Computed values

At the DFT-HSE06 level, BaHfO6SrZr in F-43m, No. 216 shows a heat of formation of -3.4 eV per atom.
According to DFT-r2SCAN, the N_i defect in half-Heusler CuMgSn has an E_bind (single N interstitial) of -1.24 eV, a volume change on inserting one N atom of 14.4 Å^3 and a M_tot(host cell + one N atom) − M_tot(host cell) of 0.00 μ_B.
At the DFT-r2SCAN level, a (112)-oriented surface of Ge3Ta5 in I4/mcm, No. 140 shows a work function of 3.9 eV.
According to r2SCAN+U, Cu16O32TiY7 in P1, No. 1 has a shear elastic modulus of 72 GPa and an E of 191 GPa.
At the r2SCAN+rVV10 level, Hg3MgSe4 in P-43m, No. 215 shows a density ρ of 6.93 g cm⁻³, a decomposition energy ΔEd (compound minus competing phases) of 37 meV per atom and a cohesive energy per atom of 2.38 eV per atom.
At the DFT-r2SCAN level, the (011) surface of NdMg5Ni in Cmcm (no spin) shows a γ_surf of 1.0 J m⁻².
At the r2SCAN+rVV10 level, lithium oxalate (Li2C2O4) in P21/c, No. 14 shows a cell volume per atom of 9 Å³/atom.
At the DFT-r2SCAN level, C2Cs2Pt in P-3m1, No. 164 shows a total magnetic moment per atom of 0.0 Bohr magnetons per atom.
According to DFT-r2SCAN, kyanite (Al2O5Si) has a cell volume per atom of 9 Å³/atom. Measurements on Al2O5Si (P-1) find a volume of 9.14 Å³/atom (diffraction).
At the DFT-r2SCAN level, AsGe2Hg2P3 in C2, No. 5 shows a formation energy of the most stable exchange antisite pair of 1.20 eV.
At the DFT-r2SCAN level, ScAl2CON in R-3m shows a total magnetic moment per atom of 0.0 Bohr magnetons per atom.
At the DFT-r2SCAN level, PtTl in P63/mmc shows a bulk modulus B0 of 107 GPa.
According to DFT-r2SCAN, a (110)-oriented surface of Heusler Cu2InTi has a work function of 4.7 eV.
According to DFT-HSE06, Ga2O7Si2 in P21/c, No. 14 has a HSE06 conduction-band complexity factor of 1, a minimum eigenvalue of the electron effective mass tensor at the HSE06 level of 0.39 m_0, a me* (HSE06, heaviest direction) of 0.44 m_0, a minimum same-k energy spacing from the lowest conduction band to the next near the conduction band minimum in HSE06 of 1.89 eV, an assured electron complexity factor (HSE06) of 1 and an assured DOS mass md* for electrons from HSE06 of 0.40 m_0.
At the r2SCAN+rVV10 level, the (100) surface of ZrSnF6 in P2/c shows a γ_surf of 0.3 J m⁻².
According to DFT-HSE06, NaO4 in P2/m, No. 10 has a cell volume per atom of 16 Å³/atom.